Computed values

| Formula | Space group | Case | Theory | Remark | Volume per atom [Å^3/atom] | observed |
|---|---|---|---|---|---|---|
| LuGaF6 | R-3 | - | PBEsol | - | 15.6 | - |
| tetragonal TaNi3 | - | (001)-plane biaxial strain: -1.2% | BEEF-vdW | - | 12.4 | unstrained TaNi3 (I4/mmm): volume = 12.26 Å³/atom (diffraction) |
| Ba2NaAuO4 | P4/mmm, No. 123 | - | CAM-B3LYP | - | 16.9 | - |
| YAu2Al2 | I4/mmm, No. 139 | - | r2SCAN+SOC | - | 19.5 | - |
| Cu2CdIn2Se3S2 | Cm | - | r2SCAN | - | 23.9 | - |
| CsAcSe2 | R-3m, No. 166 | - | PBEsol | - | 37.3 | - |
| BeAg2SnO4 | I-4, No. 82 | - | MACE-MPA-0 (machine-learned potential) | - | 13.5 | - |
| Cs2AuPbF6 | Fm-3m, No. 225 | - | r2SCAN | - | 20.1 | - |
| MnPdNi4 | F-43m, No. 216 | - | HSE06 | doubtful | 12.5 | - |
| MnC2N2SeS | Cm | - | vdW-DF2 | not the ground state | 20.1 | - |
| full-Heusler TiRu2Ge | - | - | MS-PBEl | - | 13.8 | - |
| Cd2Zn3SSe4 | R3m, No. 160 | - | PBEsol | - | 23.9 | - |
| Hf4NiZn | Cmmm, No. 65 | - | HSE06 | - | 19.0 | - |
| Cd4MgSe2Te3 | R3m | - | r2SCAN | - | 32.2 | - |
| Os2S5 | C2/m, No. 12 | - | r2SCAN | - | 20.4 | - |
| ZnAl2Se2S2 | P2 | - | PET-OMat-S (machine-learned potential) | - | 22.8 | - |
| YSH | P63/mmc, No. 194 | - | r2SCAN | - | 15.2 | - |
| BaAu2O2 | I41/amd | - | r2SCAN+D3(BJ)-ATM | - | 18.9 | - |
| In2Ga2SSe3 | Pm, No. 6 | (001)-plane biaxial strain: -2% | r2SCAN+D3(BJ) | - | 25.5 | - |
| MgNbPt2 | P4/mmm, No. 123 | - | PET-OMat-S (machine-learned potential) | - | 16.2 | - |
| MoSi2-type Ti2Pd | I4/mmm, No. 139 | - | LDA | - | 15.1 | volume = 16.00 Å³/atom (diffraction) |
| rhombohedral boron nitride | - | under uniaxial strain of +1% in the [11-20] direction | r2SCAN+rVV10 | - | 8.8 | unstrained BN (F-43m): volume = 5.91 Å³/atom (diffraction) |
| CaAgSn | C2, No. 5 | - | BEEF-vdW | - | 25.8 | - |
| rubidium dichloroiodide (RbICl2) | P63/mmc, No. 194 | - | PBEsol+D3(BJ) | - | 42.6 | - |